First-principles data

| Compound | Space group | Case | Method | Remark | Highest phonon wavenumber at q = 0 (without LO–TO splitting) [cm-1] | observed |
|---|---|---|---|---|---|---|
| 2H-ZnS | - | - | PET-OMAD-S (machine-learned potential) | without LO-TO splitting | 337 | ZnS (F-43m): highest zone-centre phonon 277 cm⁻¹ (Raman scattering at room temperature) |
| CuAlCl4 | P-42c | - | PBE | without LO-TO splitting | 486 | - |
| vanadium iridium nickel silicide VIr2NiSi4 | No. 123 | - | PET-OMat-S (machine-learned potential) | without LO-TO splitting | 387 | - |
| hexagonal-diamond Ge | - | +1.2% biaxial strain in the (10-10) plane | PET-OMat-S (machine-learned potential) | without LO-TO splitting | 272 | unstrained Ge (4-layer polytype, P63/mmc): highest zone-centre phonon 299 cm⁻¹ (powder, Raman) |
| intermetallic Li2NaBi | No. 225 | - | LDA | without LO-TO splitting | 292 | - |
| intermetallic Ag3Sn | No. 139 | - | r²SCAN | without LO-TO splitting | 139 | - |
| B2 NiAl | Pm-3m | - | PBEsol | without LO-TO splitting | 303 | - |
| hexagonal close-packed Ti | - | - | r²SCAN | without LO-TO splitting | 172 | - |
| Al3As2Sb | No. 156 | -3% biaxial strain in the (11-20) plane | PBE | without LO-TO splitting | 378 | - |
| platinum selenide PtSe2 | - | two-dimensional crystal, +3% biaxial strain in its plane | PBE | without LO-TO splitting | 217 | - |
| wurtzite InAs | - | -0.5% biaxial strain in the (0001) plane | SevenNet-0 (machine-learned potential) | without LO-TO splitting | 191 | InAs (P63mc): highest zone-centre phonon 217.2 cm⁻¹ (nanostructure, 78 K, Raman scattering) |
| plattnerite (PbO2) | - | -2% uniaxial strain along [001] | SevenNet-l3i5 (machine-learned potential) | without LO-TO splitting | 561 | unstrained PbO2 (P42/mnm): highest zone-centre phonon 653 cm⁻¹ (Raman) |
| barium hafnium tin oxide Ba3Hf2SnO9 | No. 164 | - | MACE-MPA-0 (machine-learned potential) | without LO-TO splitting | 729 | - |
| intermetallic NbMo | No. 221 | on the lattice of WMo | MS2 | without LO-TO splitting | 285 | - |
| intermetallic Co2CuAl3 | No. 12 | - | PET-OMat-S (machine-learned potential) | without LO-TO splitting | 363 | - |
| PbTe | P63/mmc | -4.5% biaxial strain in the (0001) plane | GFN1-xTB (tight binding) | without LO-TO splitting | 169 | unstrained PbTe (rocksalt, Fm-3m): highest zone-centre phonon 25.81 cm⁻¹ (single crystal, 100 K, inelastic neutron scattering) |